At the rev-vdW-DF2 level, CSe (space group Pnma) shows a theoretical smallest direct gap of 2.182 eV. According to evGW0@PBEsol, a two-dimensional (2D) nanosheet of Ge2SeTe (+0.75% biaxial strain in its plane) has a theoretical smallest direct gap of 1.160 eV. At the DFT-HSE06 level, Rb2Ag2HfTe4 (space group C2/m) (+2% biaxial strain in the (001) plane, other dimensions held) shows a theoretical smallest direct gap of 0.595 eV. At the DFT-HSE06 level, CsYCdSe3 (space group Cmcm) shows a theoretical smallest direct gap of 3.163 eV. In experiments on it, the optical gap is 2.54 eV (for light along the 11.1 Å axis, at an unstated temperature, by optical absorption, on a single crystal). According to DSH, scheelite-type SrMoO4 (space group I41/a) (at 4 GPa) has a theoretical smallest direct gap of 6.875 eV. At the DFT-HSE06 level, Fr3HBr2 (space group P-3m1) shows a theoretical smallest direct gap of 3.808 eV, a polycrystalline shear modulus in the Voigt-Reuss-Hill approximation of 4.79 GPa, a Hill-averaged Young's modulus of 12.27 GPa, an elastic tensor component C11 of 14.09 GPa, an elastic tensor component C12 of 6.02 GPa and an elastic tensor component C13 of 7.10 GPa. According to GW (G₀W₀@r²SCAN), Se2Cl (space group C2/m) has a theoretical smallest direct gap of 1.846 eV. According to evGW0@PBEsol, La4Cu4O4SSe3 (space group P4mm) has a theoretical smallest direct gap of 2.712 eV. According to r²SCAN+D3(BJ), C18H12ClN3O3 (space group P-1) (at 2 GPa) has a theoretical smallest direct gap of 2.279 eV. According to DFT-PBEsol, GaAl2P3 (space group Cc) (+2% uniaxial strain along [100], other dimensions held) has a theoretical smallest direct gap of 1.845 eV. At the DFT-HSE06 level, Sr3MoO6 (space group C2/m) (at 10 GPa) shows a theoretical smallest direct gap of 4.040 eV and a median optical excitation energy of 9.765 eV. According to N12-SX, C13H6Cl2N3O2 (space group P21/c) has a theoretical smallest direct gap of 1.145 eV. According to HSE06+D3(BJ), La2GeBr2 (space group P-3m1) (on the lattice of La2SiBr2) has a theoretical smallest direct gap of 0.721 eV. According to DFT (LDA), C14H4S12 (space group P21) has a theoretical smallest direct gap of 1.113 eV. At the GW (G₀W₀@r²SCAN) level, K2S3 (space group Cmc21) (+1.6% uniaxial strain along [100]) shows a theoretical smallest direct gap of 3.272 eV. At the DFT-HSE06 level, ScSnF5 (space group Immm) shows a theoretical smallest direct gap of 5.120 eV.